| compound | symmetry | case | expt. | functional | average volume per atom [Å³/atom] |
|---|---|---|---|---|---|
| TiW2CrN2 | P4mm | - | - | OFR2 | 11 |
| In2Ga2BAs5 | Imm2 | Imm2 order with 20% unlike pairs | - | HSE06 | 23 |
| ordered LaPtSi0.5Ge1.5 | Amm2 | - | - | PET-OMat-S (machine-learned potential) | 21 |
| C40 titanium disilicide | - | at 1.5 GPa | TiSi2 (Fddd) at ambient pressure: volume 14.14 Å³/atom (diffraction) | LDA | 13 |